Calculated properties

Cs2Sr2PBi (space group P4mm, tetragonal), (100)-plane biaxial strain: +1.5% by HSE12 => calculated band gap 1.59 eV
NaY2AgSe4 (space group P2/m, monoclinic), P = 3 GPa by hybrid DFT (HSE06) => calculated band gap 2.37 eV
B8 aluminium phosphide, P = 8 GPa by hybrid DFT (HSE06) => calculated band gap 0.00 eV; vs lab value: AlP (F-43m) at ambient pressure: band gap = 2.45 eV (300 K)
stannite Ag2CdSnS4, same cell size and shape as Ag2ZnSnS4 by MS0 => calculated band gap 0.64 eV
LaFeGe3 (space group I4mm, tetragonal), (001)-plane biaxial strain: -1.5% by DFT (r2SCAN) => calculated band gap 0.00 eV
MgZnSSe (space group R3m, rhombohedral) by DFT (r2SCAN) => calculated band gap 2.54 eV
Zn2SnSiBiAs3 (space group P1, triclinic) by DFT (r2SCAN) => calculated band gap 0.34 eV
alpha-gallium(III) nitride by DD-RSH-CAM => calculated band gap 3.70 eV; vs lab value: band gap = 3.39 eV (2H, 300 K)
cubic strontium fluoride, +1.5% shear deformation between [001] and [110] by DFT (PBEsol) => calculated band gap 6.87 eV
calcium orthovanadate (space group C2/m, monoclinic) by DFT (LDA) => calculated band gap 3.42 eV; vs lab value: Ca3V2O8 (R3c): optical gap = 3.55 eV (powder, UV-vis diffuse reflectance onset)
AgHfPO5 (space group C2/c, monoclinic) by evGW@r²SCAN => calculated band gap 5.84 eV
CsLiZnS2 (space group I-4m2) by DSH => calculated band gap 4.77 eV